We ran PBEsol on CuAl4 (Ccce, No. 68) (at 7.5 GPa) and found that its d_max from Al to its first coordination shell is 2.986 Å and its dilatation ΔV/V is -7.468 %.
When In3AlGa2P3As3 (P31m, No. 157) (33% unlike-species pairs, P31m ordering) is calculated with PBE, the density is 4.582 g/cm³, the average distance from each atom to its closest neighbor is 2.506 Å, the lattice parameter a is 7.127 Å and the cell parameter along the c axis is 13.65 Å.
We ran PBEsol on MnCoNi2 (F-43m, No. 216) and found that its magnetic moment per atom is 1.38 μB per atom.
When NbReSi4 (C2/m, No. 12) ((001) plane strained biaxially by +2.4%, remaining dimensions unchanged) is calculated with PBE, the average distance from each atom to its closest neighbor is 2.664 Å, the smallest first-neighbour distance of niobium is 2.671 Å and the d_max from Nb to its first coordination shell is 2.706 Å.
We ran PBE on InVO3 (Pnma) (on the lattice of InCrO3) and found that its average DOS within approximately ±0.4 eV of the Fermi level is 0.480 states/eV per atom, its spin polarization near the Fermi level is 95.45 % and its maximum site-projected spin moment is 1.779 Bohr magnetons.
When TiCoSi (P-62m, No. 189) (uniaxially strained by +1% along [1-100]) is calculated with PET-OMat-S (machine-learned potential), the E(ε) − E(0) is 0.808 meV per atom and the uniaxial stress (+ tensile, − compressive) is 2.045 GPa.
We ran PBE on Mn2FeNi3 (Pmmm) and found that its average DOS within approximately ±0.2 eV of the Fermi level is 1.194 states/eV per atom, its spin polarization near the Fermi level is 37.63 % and its maximum site-projected spin moment is 2.363 Bohr magnetons.
When ordered Cd0.8Zn0.2Te (Imm2, No. 44) (-3% isotropic strain within the (001) plane) is calculated with PBE, the atomic volume is 33.6 Å³ per atom.
When ilmenite-type manganese metagermanate (at 15 GPa) is calculated with LAK, the magnetic moment per atom is 0.00 μB per atom.
We ran PBE on NaLiSb2F12 (R-3m) (+0.8% biaxial strain in the (10-10) plane) and found that its theoretical band gap Eg is 4.73 eV.
We ran PBE on RhCo3 (Pmm2, No. 25) and found that its magnetic moment per atom is 1.42 μB per atom.
We ran PBEsol on Co3Ag3Sb2 (P4mm, No. 99) and found that its enthalpy of formation is 0.16 eV atom⁻¹.
When Cs2MnO3 (Cmce, No. 64) is calculated with PBE+U, the lattice parameter a is 6.148 Å, the b lattice parameter is 12.74 Å and the cell parameter along the c axis is 14.15 Å.
When HfTi8 (Amm2, No. 38) is calculated with PBEsol, the atomic volume is 16.9 Å³ per atom.
When delafossite ScCuO2 (R-3m, No. 166) is calculated with PBE+U, the CBM effective mass is 0.67 m0.
When Y2TaNO8 (Cm, No. 8) is calculated with PBE, the theoretical band gap Eg is 0.42 eV.
We ran PBE on MnNi3 (Pm-3m, No. 221) (+1.6% isotropic strain within the (110) plane) and found that its magnetic moment per atom is 1.11 μB per atom. In experiments on unstrained Ni0.75Mn0.25 (Pm-3m), the saturation moment per atom is 1.02 μB (atomically ordered).
We ran MACE-MPA-0 (machine-learned potential) on Hf2Ta3V2C7 (R3m, No. 160) and found that its atomic volume is 10.9 Å³ per atom.
We ran MACE-MPA-0 (machine-learned potential) on AuAgCd2 (Fm-3m, No. 225) and found that its atomic volume is 19.3 Å³ per atom. When it is measured, the volume is 18.35 Å³/atom (diffraction).
We ran PBEsol on Pb2SnTiO6 (Imm2, No. 44) and found that its atomic volume is 13.0 Å³ per atom.
When ScAuGe (P6_3mc, No. 186) is calculated with LDA, the theoretical band gap Eg is 0.00 eV.
We ran PBEsol on TiTaW2Mo4 (R-3m, No. 166) (+1% isotropic strain within the (0001) plane) and found that its theoretical band gap Eg is 0.00 eV.
We ran PBE+D3(BJ) on trigonal tellurium (+3% [1-100] uniaxial strain, lateral dimensions fixed) and found that its softest optical mode frequency at q = 0 (negative if unstable) is 79.35 1/cm.
When alpha-cristobalite silicon(IV) oxide (P4_12_12, No. 92) (uniaxially strained by -0.5% along [001]) is calculated with PBE, the E(ε) − E(0) is 0.150 meV per atom and the uniaxial stress (+ tensile, − compressive) is -0.234 GPa.